We ran the Hubbard-I limit (on PBEsol, with multiplets scaled to measurement) on tetragonal BiSm₂ in I4/mmm and found that its height of the empty 4f level above the Fermi level is 0.50 eV and its valence of the lanthanide in the Hubbard-I limit is 3.